Computed values

* K₂SeBr₆ (potassium hexabromoselenate) (Fm3̄m): LDA calculated smallest valence-to-conduction band gap at the same k-point 1.831 eV
* HgPSe₃ (C2/m), under biaxial strain of +2% in the (001) plane: optB88-vdW (remark: doubtful: the gap is so narrow that the bands may be crossed or inverted) calculated smallest valence-to-conduction band gap at the same k-point 0.583 eV
* GeSi5N8 (I-4), +1.5% biaxial strain in the (100) plane: HSE06@PBE calculated smallest valence-to-conduction band gap at the same k-point 5.046 eV
* ScBN₂ (P3m1): PBE0 calculated smallest valence-to-conduction band gap at the same k-point 4.034 eV
* HfZrO4 (P-4m2), +3% biaxial strain in the (001) plane: PBEsol calculated smallest valence-to-conduction band gap at the same k-point 3.674 eV
* SiO₂ (silica) (P3₁21): PBE calculated smallest valence-to-conduction band gap at the same k-point 6.317 eV; vs experiment: SiO2 (P42/mnm): optical gap = 8.75 eV (single crystal, 290 K, optical absorption threshold)
* Al₂SeS (P6̄m2), under biaxial strain of +1.5% in the (0001) plane: GW (G0W0@PBE) calculated smallest valence-to-conduction band gap at the same k-point 3.205 eV
* β-quartz germanium dioxide: HSE06@PBE calculated smallest valence-to-conduction band gap at the same k-point 4.926 eV; vs experiment: GeO2 (rutile, P42/mnm): band gap = 4.68 eV (10 K, optical absorption)
* TiSi₂O₆ (C2), under biaxial strain of +1% in the (100) plane: HSE06 calculated smallest valence-to-conduction band gap at the same k-point 6.072 eV
* Si₃As₄ (P4̄3m), cell parameters taken from Ge₃As₄: LDA calculated smallest valence-to-conduction band gap at the same k-point 0.639 eV
* InGaAl₂O₆ (R3), +1% uniaxial strain parallel to [0001]: vdW-DF-cx calculated smallest valence-to-conduction band gap at the same k-point 3.404 eV
* Hf₂TiO₆ (Immm): PBE calculated smallest valence-to-conduction band gap at the same k-point 1.731 eV
* Ga₃AlSb₄ (Pmm2), +1.5% uniaxial strain parallel to [010]: mBJ calculated smallest valence-to-conduction band gap at the same k-point 0.970 eV
* WS₃ (tungsten trisulfide) (P4/ncc): HSE06 calculated smallest valence-to-conduction band gap at the same k-point 1.420 eV
* Na2Be2O3 (P21/c), +2.25% shear strain between [001] and [010]: PBEsol calculated smallest valence-to-conduction band gap at the same k-point 4.330 eV
* B4 magnesium selenide: PBEsol calculated smallest valence-to-conduction band gap at the same k-point 2.530 eV; vs experiment: MgSe (zinc blende, F-43m): band gap = 4.05 eV (300 K)
* In3P2As (P3m1), -2% biaxial strain in the (0001) plane: PBE0 calculated smallest valence-to-conduction band gap at the same k-point 1.802 eV
* In₆WO₁₂ (R3̄), -1% uniaxial strain parallel to [11̄00]: PBEsol calculated smallest valence-to-conduction band gap at the same k-point 2.144 eV
* 2H-SiC (P63mc): r2SCAN calculated smallest valence-to-conduction band gap at the same k-point 4.510 eV; vs experiment: SiC (3C, F-43m): smallest direct gap = 6.0 eV (298 K)
* ScAlN2 (P3m1), on the lattice of GaAlN2: SCAN calculated smallest valence-to-conduction band gap at the same k-point 3.436 eV
* tetragonal barium titanate (P4mm), +1.6% (110) biaxial strain, out-of-plane dimension fixed: r2SCAN calculated smallest valence-to-conduction band gap at the same k-point 2.614 eV; vs experiment: unstrained BaTiO3 (P4mm): smallest direct gap = 3.05 eV (298 K, optical absorption)
* HfS₂ (hafnium disulfide) (P6₃mc): HSE06@PBE calculated smallest valence-to-conduction band gap at the same k-point 2.951 eV
* AlBN₂ (P6̄m2): HSE06 calculated smallest valence-to-conduction band gap at the same k-point 3.493 eV
* InGaSSe, atomically thin sheet, in-plane εxx = εyy = -1.5%: HSE06@PBE calculated smallest valence-to-conduction band gap at the same k-point 2.208 eV
* cubic potassium niobate: PBE0@PBE calculated smallest valence-to-conduction band gap at the same k-point 4.702 eV
* Ba₂ZrTiO₆ (P4/mmm): HSE06 calculated smallest valence-to-conduction band gap at the same k-point 3.377 eV
* PbZnSe2, sheet, +4.5% biaxial strain in its plane: PBE0@PBE calculated smallest valence-to-conduction band gap at the same k-point 1.794 eV
* GaBNAs (P-6m2): HSE06+D3(BJ) calculated smallest valence-to-conduction band gap at the same k-point 0.485 eV
* HfWO₅ (I4mm), at 6 gigapascals: PBE calculated smallest valence-to-conduction band gap at the same k-point 1.729 eV
* Al₂AsSb (R3m): PBE calculated smallest valence-to-conduction band gap at the same k-point 0.361 eV
* CuLi2F3 (Immm), at 4.5 GPa: PBEsol calculated smallest valence-to-conduction band gap at the same k-point 1.153 eV
* tetragonal lead titanate, ε = +4.5% along [110], all other strain components zero: r²SCANh calculated smallest valence-to-conduction band gap at the same k-point 3.229 eV